Simulation summary

At the rev-vdW-DF2 level, α-Fe$_2$O$_3$ in R-3c, No. 167 shows an isotropic shear modulus of 74.1 GPa, an isotropic Young's modulus of 195 GPa, an isotropic Poisson's ratio of 0.314, an elastic constant C11 of 288 GPa, an elastic constant C12 of 133 GPa and an elastic constant C13 of 115 GPa. Experimentally, it has a shear modulus of 91 GPa (hematite, 298 K, isotropic average), a Young's modulus of 275 GPa (hematite), a Poisson's ratio of 0.311 (298 K) and a C11 of 355.9 GPa (single crystal, 298 K, ultrasonic).